When Mn1 O6 Sn1 Te1 (space group P321, #150) is calculated with r²SCAN+U (remark: the magnetic order is undecided), the net magnetization is 0.19 μ_B/atom. In the lab, it shows a saturation moment per atom of 0.5444 μB (chiral trigonal, MnSb2O6 type, powder, 2.5 K, pulsed-field magnetisation).

We ran HSE06 on Ba3NiO4 (space group R-3c) (remark: the magnetic order is undecided) and found that its net magnetization is 0.00 μ_B/atom.

When Mo is calculated with r²SCAN, the net magnetization is 0.00 μ_B/atom.

We ran r²SCAN on N2 Si1 (space group Pa-3, #205) and found that its net magnetization is 0.00 μ_B/atom.

When Cu1 Ni3 O6 (space group P-1, #2) is calculated with r²SCAN (remark: the magnetic order is undecided), the net magnetization is 0.10 μ_B/atom.

We ran r²SCAN on Cu3 Se1 Te3 V1 (space group R3m, #160) and found that its net magnetization is 0.00 μ_B/atom.

When CuCrTeO6 (space group P42nm) is calculated with r²SCAN, the net magnetization is 0.11 μ_B/atom.

When Cu2 O5 W1 (space group C2/m, #12) is calculated with HSE06, the net magnetization is 0.00 μ_B/atom.

We ran r²SCAN on Cu11 Mn13 O32 (space group C2/m, #12) and found that its net magnetization is 0.68 μ_B/atom.

When Fe6 O15 Ti4 (space group P-1, #2) is calculated with r²SCAN+U, the net magnetization is 0.00 μ_B/atom.

We ran r²SCAN+rVV10 on carrollite (CuCo2S4) and found that its net magnetization is 0.00 μ_B/atom.

We ran r²SCAN on Ca3 P14 Si8 (space group P21/c, #14) and found that its net magnetization is 0.00 μ_B/atom.